Calculated properties

Within DFT-PBE, Li2HfWO6 (#146) is found to have an atomic volume of 11.0 Å³/atom.
In the lab, NbN (Fm-3m) shows a bulk modulus of 319 GPa (on a polycrystal). Within DFT-PBE, NbN (Fm-3m) is found to have a bulk modulus of 310 GPa.
Sc2AlN3 (#71) ((001)-plane biaxial strain: +1%, cell clamped out of plane) was studied in DFT-PBEsol, where its direction-averaged hole mass mh (harmonic mean) equals 0.403 m_0, its ΔE vs. the undeformed cell equals 3.475 meV atom⁻¹ and its mean biaxial stress (tension positive) equals 5.302 GPa.
SrCaCd4Sb4 (P-3m1) (+0.5% biaxial strain in the (0001) plane) was studied in MACE-MPA-0 (machine-learned potential), where its atomic volume equals 30.7 Å³/atom.
Na2VO3 (#62) was studied in PBE+U, where its net magnetic moment μ equals 0.17 μ_B/atom.
Within DFT-PBE, orthorhombic KNbO3 is found to have a theoretical band gap of 2.20 eV.
A sheet of Sn2SSe (on the lattice of Ge2SSe) was studied in LAK, where its direction-averaged hole mass mh (harmonic mean) equals 0.208 m_0.
Within DFT-PBEsol, CaYAsS (P4/mmm) is found to have a DOS near EF (about ±0.2 eV) of 0.040 states/eV per atom, a Hill-averaged shear modulus GH of 49.19 GPa, an isotropic Young's modulus in the Voigt–Reuss–Hill (VRH) scheme of 120.1 GPa, a stiffness matrix element C11 of 132.2 GPa, a stiffness matrix element C12 of 63.02 GPa and a stiffness matrix element C13 of 23.08 GPa.
BaNiF4 (#36) (+1.5% [100] uniaxial strain, lateral dimensions fixed) was studied in DFT-PBEsol (remark: doubtful), where its average electron effective mass equals 1.67 m_0.
Ti8CN3 (C222) (+3.6% biaxial strain in the (001) plane) was studied in DFT-PBEsol, where its DOS near EF (about ±0.4 eV) equals 0.525 states/eV per atom, its ΔE vs. the undeformed cell equals 28.60 meV atom⁻¹ and its mean biaxial stress (tension positive) equals 9.948 GPa.
Within DFT-PBE, Ba2FeTaO6 (#123) (-1.2% [100] uniaxial strain) (remark: not the ground state) is found to have a net magnetic moment μ of 0.42 μ_B/atom.
Within DFT-PBE, CoNi2Cu3 (#47) (-3% [010] uniaxial strain, lateral dimensions fixed) is found to have a net magnetic moment μ of 0.44 μ_B/atom.
Within MACE-MPA-0 (machine-learned potential), ZnMnSeTe (#6) is found to have a bulk modulus of 58 GPa.
Within DFT-PBEsol, PtZnAl4 (#97) is found to have a DOS near EF (about ±0.2 eV) of 0.347 states/eV per atom.
A free-standing 2D crystal of BiSb3Se3Te3 (uniaxial strain of +3% in the sheet plane, transverse to the shortest primitive vector, no Poisson relaxation) was studied in HSE06@PBE (remark: doubtful), where its IP equals 5.72 eV.
Within PBE+U, Pb2HfTiO6 (P4mm) is found to have a theoretical band gap of 2.52 eV.
Within GFN1-xTB (tight binding), Ga6AlAs6Sb (#8) (biaxial ε∥ = -0.8%, (001) plane) is found to have an atomic volume of 24.1 Å³/atom.
Cs2Pt3S2Se2 (#42) (-1.5% [100] uniaxial strain) was studied in DFT (LDA), where its direction-averaged hole mass mh (harmonic mean) equals 1.071 m_0.
Within DFT-PBEsol, HfTi2TaSi4 (#47) is found to have an atomic volume of 15.3 Å³/atom.
Within PBE+D3(BJ), In2Al3P2As3 (#8) (+2.4% [001] uniaxial strain, lateral dimensions fixed) is found to have a theoretical band gap of 0.84 eV.
Within DFT-PBEsol, Sn2GeO3 (#187) is found to have a DOS near EF (about ±0.2 eV) of 0.128 states/eV per atom.
Within hybrid DFT (HSE06), MgCdS2 (#156) (pressurized to 2 GPa) is found to have a theoretical direct band gap of 3.318 eV.
MoCo2B4 (#71) was studied in vdW-DF-cx, where its DOS near EF (about ±0.2 eV) equals 0.270 states/eV per atom.
Within PET-OMat-S (machine-learned potential), YScInN3 (#156) is found to have an atomic volume of 13.1 Å³/atom.
Within PET-OMat-S (machine-learned potential), CsO3Cl (#62) (biaxial ε∥ = +1.2%, (001) plane) is found to have a ΔE vs. the undeformed cell of 0.301 meV atom⁻¹ and a mean biaxial stress (tension positive) of 0.164 GPa.
Within rev-vdW-DF2, PbGe (#186) is found to have an atomic volume of 33.4 Å³/atom.
Within DFT-PBE, NiAuSi4 (#123) (pressurized to 4.5 GPa) is found to have a relative volume change of -3.376 %.
Cu3AgCl4 (#215) was studied in PBE+D3(BJ) (remark: doubtful: it includes the strain energy of another functional's geometry), where its formation energy per atom equals -0.40 eV per atom.
CoRu3Si4 (#6) (-0.75% [100] uniaxial strain) was studied in CHGNet 0.3.0 (machine-learned potential), where its atomic volume equals 13.1 Å³/atom.
Within DFT (r2SCAN), Cd5BeS3Se3 (P3m1) (remark: without LO-TO splitting) is found to have a maximum zone-center phonon frequency (no LO-TO splitting) of 595 cm-1.
Within DFT-PBE, YReSi (#129) is found to have a formation energy per atom of -0.49 eV per atom.
delafossite AuAlO2 (#166) was studied in DFT-PBE, where its theoretical band gap equals 0.00 eV.